At the DFT (PBEsol) level, ordered Sn0.25Si0.25Ge0.5 (I-42d) (-1% biaxial strain in the (001) plane) shows a lowest optical phonon at the zone centre (negative if imaginary) of 60.52 cm⁻¹.

At the DFT (PBE) level, VIr4B2P (I4/mcm) shows a calculated gap between filled and empty bands at the mesh's k-points, which can be wider than the band gap (0 if under 0.1 eV) of 0.00 eV.

According to r2SCAN meta-GGA, PbTa3C2Ge2 (Cmm2) has a formation energy of 0.43 eV per atom.

According to PBE+D3(BJ), W2MoReS8 (P3m1) (-1.6% biaxial strain in the (0001) plane) has a density of states within about 0.4 eV of the Fermi level of 0.231 states/eV per atom, an energy relative to the unstrained cell of 6.053 meV/atom and a mean in-plane stress, positive in tension of -3.677 GPa.

According to AM05, ordered Pt2Ge0.5Si0.5 (P-6m2) has a density of states within about 0.2 eV of the Fermi level of 0.443 states/eV per atom.

At the DFT (PBEsol) level, CoRuNi2 (C2/m) shows a net magnetic moment of 0.59 μB per atom.

According to rSCAN, ordered Sb2S1.5Se1.5 (P21/m) has a hole mass (harmonic mean over directions) of 0.836 m_e.

At the PBE+D3 level, CaMgAsI (Pmm2) shows a volume of 35.8 Å³ per atom.

According to DFT-LDA, Fe4N (P-43m) has a volume of 9.6 Å³ per atom. Measurements on Fe4N (P-43m) find a volume of 10.89 Å³/atom (diffraction).

According to revPBE+D3(BJ), InGa2Sb2As (P3m1) has a density of states within about 0.2 eV of the Fermi level of 0.062 states/eV per atom.

At the r²SCAN+D3(BJ) level, WSeTe (P-6m2) (+1.5% biaxial strain in the (0001) plane, other dimensions held) shows a hole mass (harmonic mean over directions) of 0.602 m_e, an energy relative to the unstrained cell of 6.512 meV/atom and a mean in-plane stress, positive in tension of 2.909 GPa.

According to DFT (PBE), wurtzite CuI (P63mc) (remark: doubtful) has a static dielectric constant of 7.7. Experimentally, CuI (F-43m) has a static permittivity of 6.5 (experimental value quoted from Hanson et al.).

According to RPBE, Cu4AlVO8 (P2/m) has a net magnetic moment of 0.00 μB per atom.

According to PBEsol0, HfSiO4 (C2) has a calculated smallest direct gap of 7.111 eV.

According to vdW-DF-C09, SnZnO2 (P4mm) has a calculated band gap of 1.17 eV.

At the DFT (PBEsol) level, NiAl7 (I4/mmm) (+3.6% biaxial strain in the (001) plane) shows a volume of 15.8 Å³ per atom.